{"formula": "Cl6Mg2Mn", "sg": "C2/m", "xc": "rVV10", "mean atomic volume [Å3/atom]": 22.5}
{"formula": "Al2O3", "sg": "Cmc21", "observed": "Al2O3 (R-3c): volume 8.49 Å³/atom (298 K, diffraction)", "xc": "rigid-ion Morse (force field)", "mean atomic volume [Å3/atom]": 11.9}
{"formula": "AlNiPt", "sg": "Pnma", "xc": "PBEsol", "mean atomic volume [Å3/atom]": 12.9}
{"formula": "Cd2S2Se3Zn3", "sg": "R3m", "xc": "PET-OMAD-S (machine-learned potential)", "mean atomic volume [Å3/atom]": 23.3}
{"formula": "V2B3", "sg": "Cmcm", "observed": "volume 8.41 Å³/atom (diffraction)", "xc": "r²SCAN", "mean atomic volume [Å3/atom]": 8.2}
{"formula": "As2BeMgP2Si2", "sg": "C2", "xc": "r2SCAN-L", "mean atomic volume [Å3/atom]": 19.8}
{"formula": "CuIn2Ni2", "sg": "P-3m1", "xc": "r²SCAN", "mean atomic volume [Å3/atom]": 15.8}
{"formula": "AuCuV", "sg": "Ama2", "xc": "PET-OMat-S (machine-learned potential)", "mean atomic volume [Å3/atom]": 14.5}
{"formula": "AlAsInSb", "sg": "Pmn21", "xc": "PET-OMAD-S (machine-learned potential)", "mean atomic volume [Å3/atom]": 28.5}
{"formula": "Cd3S2Te3Zn2", "sg": "Imm2", "xc": "Stillinger-Weber (force field)", "mean atomic volume [Å3/atom]": 27.6}
{"formula": "Ga4MgSr", "sg": "P6/mmm", "xc": "SevenNet-0 (machine-learned potential)", "mean atomic volume [Å3/atom]": 22.0}
{"formula": "Ba2KOSb", "sg": "C2/m", "xc": "HSE06", "mean atomic volume [Å3/atom]": 30.7}
{"formula": "Au2PRbSe4", "sg": "I222", "xc": "PET-MAD-S 1.6 (machine-learned potential)", "mean atomic volume [Å3/atom]": 29.3}
{"formula": "AlGa2Pt3Zr3", "sg": "Amm2", "xc": "PET-OMAD-S (machine-learned potential)", "mean atomic volume [Å3/atom]": 17.3}
{"formula": "CuFeZr3", "sg": "C2/m", "xc": "PET-OMat-S (machine-learned potential)", "remark": "doubtful", "mean atomic volume [Å3/atom]": 18.7}
{"formula": "Li2NbS4V", "sg": "Amm2", "xc": "MACE-MPA-0 (machine-learned potential)", "mean atomic volume [Å3/atom]": 15.6}
{"formula": "F18Ge2SnSr3", "sg": "Immm", "xc": "SevenNet-0 (machine-learned potential)", "mean atomic volume [Å3/atom]": 19.9}
{"formula": "Ni2RhSc4", "sg": "R-3m", "xc": "r²SCAN", "mean atomic volume [Å3/atom]": 17.8}
{"formula": "Ag8Ge", "sg": "I4/mmm", "xc": "r²SCAN", "mean atomic volume [Å3/atom]": 17.3}
{"formula": "Na9Ta2Te12V", "sg": "P3m1", "xc": "PET-MAD-S 1.6 (machine-learned potential)", "mean atomic volume [Å3/atom]": 31.4}
{"formula": "V8Al3Ga", "sg": "Immm", "xc": "r²SCAN", "mean atomic volume [Å3/atom]": 14.0}
{"formula": "MnP-type AsMo", "sg": "Pnma", "xc": "MACE-MPA-0 (machine-learned potential)", "mean atomic volume [Å3/atom]": 16.2}
{"formula": "Mg2Rh2Si", "sg": "P4/mbm", "xc": "PET-OMat-S (machine-learned potential)", "mean atomic volume [Å3/atom]": 16.3}
{"formula": "Al2Ge2La", "sg": "P-3m1", "observed": "volume 22.43 Å³/atom (diffraction)", "xc": "PBEsol", "mean atomic volume [Å3/atom]": 21.9}